Simulation summary

## ordered Sn0.5Ge0.25Si0.25 (P3m1)
GFN1-xTB (tight binding) results
lowest Γ-point phonon frequency excluding acoustic modes (imaginary reported as negative): 16.81 cm⁻¹

## ordered Al0.5In0.5Sc (Cmcm)
WC results
computed energy band gap: 0.00 eV

## MoNb2Si2 (P4/mbm)
PBEsol results
electrical resistivity at 300 K: 40.2 μΩ-cm

## MgBe4S2Se3 (Imm2), on the lattice of CdBe4S2Se3
r2SCAN results
remark: without LO-TO splitting
highest Γ-point phonon frequency: 595 cm⁻¹

## ZnV2O6 (Amm2), -1% biaxial strain in the (001) plane
MACE-MPA-0 (machine-learned potential) results
volume per atom: 15.6 A^3/atom
experimental value: unstrained ZnV2O6 (C2): volume = 11.07 Å³/atom (diffraction)

## MnFe2Al3 (Cmmm)
HSE06 results
computed energy band gap: 0.00 eV

## Y6C2NO3 (C2/m), at 2 GPa
PBEsol results
volume per atom: 14.3 A^3/atom

## V4CN3 (Cmm2)
PBEsol results
density of states N(E) averaged over approximately EF ± 0.2 eV: 0.573 states/eV per atom
VRH shear modulus G: 243.6 GPa
Hill Young's modulus EH: 591.8 GPa
Poisson's ratio (Voigt–Reuss–Hill average): 0.215
speed of sound (longitudinal, polycrystalline): 10.31 km s⁻¹
transverse acoustic velocity vT in polycrystalline form: 6.217 km s⁻¹

## Rb2LiIrBr6 (P-3m1)
r2SCAN results
unit-cell edge length a: 7.396 Å
c: 6.442 Å
crystal density: 4.622 g/cm3
mean nearest-neighbour distance: 2.748 Å
mean bond length at the Br site for 2-fold coordination: 2.603 Å

## RbMgTlF4 (I4mm), +1.2% biaxial strain in the (001) plane
r²SCAN+D4 results
volume per atom: 16.4 A^3/atom

## ZrRhPtIn (I-4m2)
PET-OMat-S (machine-learned potential) results
volume per atom: 17.6 A^3/atom

## V4I3Br5 (Cm)
HSE06+D3(BJ) results
remark: not the ground state; doubtful: it includes the strain energy of another functional's geometry
mixing enthalpy with respect to P-3m1 VI2 and P-3m1 VBr2: 13.70 meV atom⁻¹

## Sr2RuRhGe2 (P-4m2)
revTPSS results
density of states N(E) averaged over approximately EF ± 0.2 eV: 0.579 states/eV per atom

## ZnSc4P4S (R3m)
HSE06 results
remark: without LO-TO splitting
highest Γ-point phonon frequency: 407 cm⁻¹

## ordered Ge0.5Si0.5O2 (Cmmm)
HSE06 results
computed energy band gap: 5.26 eV

## TiV2CN2 (Cm)
AM05 results
density of states N(E) averaged over approximately EF ± 0.2 eV: 0.736 states/eV per atom

## Hf2TaTi3N6 (R32)
WC results
density of states N(E) averaged over approximately EF ± 0.4 eV: 0.364 states/eV per atom

## CaBr3 (P-1), on the lattice of SrBr3
r2SCAN results
lowest Γ-point phonon frequency excluding acoustic modes (imaginary reported as negative): 27.04 cm⁻¹
ε∞ (isotropic average): 3.860
long-wavelength refractive index n∞ averaged over polarisation directions: 1.965

## TlCdInCl6 (P312), on the lattice of TlHgInCl6
HSE06 results
remark: without LO-TO splitting
highest Γ-point phonon frequency: 265 cm⁻¹

## Fe9SnSi2 (Immm)
LDA results
net magnetic moment μ: 1.21 μ_B/atom

## WCo3In2 (P4/mmm)
PBEsol results
incompressibility: 182 GPa

## In2Te (Cmcm), -2% biaxial strain in the (100) plane
PET-OMAD-S (machine-learned potential) results
remark: without LO-TO splitting
highest Γ-point phonon frequency: 128 cm⁻¹

## BaCaMgTe3 (Cmcm)
PBEsol results
remark: without LO-TO splitting
highest Γ-point phonon frequency: 276 cm⁻¹

## TaMoRuPt (Ama2)
r2SCAN results
volume per atom: 15.6 A^3/atom

## Al2BP3 (P3m1), -1.5% biaxial strain in the (0001) plane, other dimensions held
r2SCAN results
strain energy per atom: 5.998 meV atom⁻¹
mean in-plane stress σ∥ (positive = tensile): -3.685 GPa

## La2YFeRu2Si6 (C2)
PBEsol results
E_f: -0.75 eV/atom

## Rb2LuScS4 (P2/m)
PBEsol results
volume per atom: 24.4 A^3/atom

## Mg2Cd4Se5Te (P3m1)
WC results
computed minimum direct energy gap: 0.211 eV

## calcium pyrotantalate (C2/m)
AM05 results
computed energy band gap: 4.57 eV

## BaMg4GeSi2 (P4/mmm)
r2SCAN results
volume per atom: 23.0 A^3/atom

## Ti2Cu2InGa (P-6m2), on the lattice of Ti2Pd2InGa
SCAN results
density of states N(E) averaged over approximately EF ± 0.2 eV: 0.786 states/eV per atom

## Pb2CdSnTe4 (R-3m)
HSE06 results
computed energy band gap: 0.55 eV